{"compound": "tetragonal ordered Si₂.₅Ge₀.₅C", "space_group": "No. 111", "method": "LDA", "bulk modulus [GPa]": 133}
{"compound": "Hf5TiN6", "space_group": "P-3m1", "method": "PET-OMat-S (machine-learned potential)", "bulk modulus [GPa]": 251}
{"compound": "AlN", "space_group": "F-43m", "method": "PBEsol", "bulk modulus [GPa]": 202, "expt.": "AlN (wurtzite, P63mc): bulk modulus 210 GPa (300 K)"}
{"compound": "rhombohedral lithium indium oxide", "space_group": "No. 166", "method": "MACE-MPA-0 (machine-learned potential)", "bulk modulus [GPa]": 94}
{"compound": "rhombohedral Ti₂Al₅", "space_group": "No. 166", "method": "MACE-MPA-0 (machine-learned potential)", "bulk modulus [GPa]": 93}
{"compound": "monoclinic ordered Ta₀.₇₅Nb₀.₂₅P", "space_group": "No. 5", "method": "PET-OMat-S (machine-learned potential)", "bulk modulus [GPa]": 202}
{"compound": "W3Ge2Si4", "space_group": "C2/m", "method": "PBEsol", "bulk modulus [GPa]": 218}
{"compound": "monoclinic PtPdSi₂", "space_group": "No. 6", "method": "PET-OMat-S (machine-learned potential)", "bulk modulus [GPa]": 157}
{"compound": "zinc-blende indium antimonide", "method": "PBE", "bulk modulus [GPa]": 37, "expt.": "bulk modulus 46.6 GPa (300 K, from measured elastic constants)"}
{"compound": "monoclinic Si₂GeN₄", "space_group": "No. 11", "method": "PET-OMat-S+D3(BJ) (machine-learned potential)", "bulk modulus [GPa]": 216}
{"compound": "L12 Ni₃Pt", "space_group": "No. 221", "method": "MACE-MPA-0 (machine-learned potential)", "bulk modulus [GPa]": 213}
{"compound": "rhombohedral ordered ScAl₀.₇₅Ga₀.₂₅O₃", "space_group": "No. 146", "method": "SevenNet-l3i5 (machine-learned potential)", "bulk modulus [GPa]": 193}
{"compound": "rhombohedral ordered Na₀.₅Li₀.₅Ta₀.₅Nb₀.₅O₃", "space_group": "No. 146", "method": "MACE-MPA-0+D3(BJ) (machine-learned potential)", "bulk modulus [GPa]": 116}
{"compound": "monoclinic ordered Sn₀.₁₂₅Si₀.₈₇₅C", "space_group": "No. 8", "method": "SevenNet-l3i5+D3(BJ) (machine-learned potential)", "bulk modulus [GPa]": 207}
{"compound": "Ti2AlGaO6", "space_group": "R3", "method": "SevenNet-0 (machine-learned potential)", "bulk modulus [GPa]": 177}
{"compound": "tetragonal ordered Hf₀.₄Zr₀.₂Ti₀.₄N", "space_group": "No. 139", "method": "PET-OMat-S (machine-learned potential)", "bulk modulus [GPa]": 247}
{"compound": "half-Heusler MnNiAs", "method": "SevenNet-0 (machine-learned potential)", "bulk modulus [GPa]": 89}
{"compound": "monoclinic Nb₃CN₂", "space_group": "No. 12", "method": "PET-OMat-S (machine-learned potential)", "bulk modulus [GPa]": 281}
{"compound": "Cs3RbO2", "space_group": "R-3m", "method": "SevenNet-l3i5+D3(BJ) (machine-learned potential)", "bulk modulus [GPa]": 14}
{"compound": "rhombohedral ordered LiTa₀.₅Nb₀.₅O₃", "space_group": "No. 146", "method": "vdW-DF2", "bulk modulus [GPa]": 81}
{"compound": "TiTa2NbC4", "space_group": "Cmmm", "method": "PET-MAD-S 1.6 (machine-learned potential)", "bulk modulus [GPa]": 250}
{"compound": "Ti6GaAl5", "space_group": "C2/m", "method": "PET-MAD-S 1.6 (machine-learned potential)", "bulk modulus [GPa]": 114}
{"compound": "B2 RhAl", "space_group": "Pm-3m", "method": "r²SCAN", "bulk modulus [GPa]": 215}
{"compound": "zinc-blende indium arsenide", "method": "PET-MAD-S 1.6 (machine-learned potential)", "bulk modulus [GPa]": 55, "expt.": "bulk modulus 60 GPa (zincblende)"}